At the PET-OMat-S (machine-learned potential) level, NaS (space group P-62m) (at 6 GPa) shows a volume of 19.6 Å³/atom. Experiment gives NaS (R-3m) at ambient pressure a volume of 26.23 Å³/atom (diffraction).

According to GFN1-xTB (tight binding), HfSi5N8 (space group Pm) has a volume of 12.0 Å³/atom.

According to rev-vdW-DF2, Ge2Bi2Te5 (space group R3m) has an energy of formation of -0.15 eV/atom. In the lab, Ge2Bi2Te5 (P-3m1) shows a formation enthalpy of -210 kJ/mol, or -0.2418 eV/atom (powder, 298 K, EMF of concentration cells).

According to HSE06, a 2D sheet of MoTe2 has an electron affinity of 3.51 eV.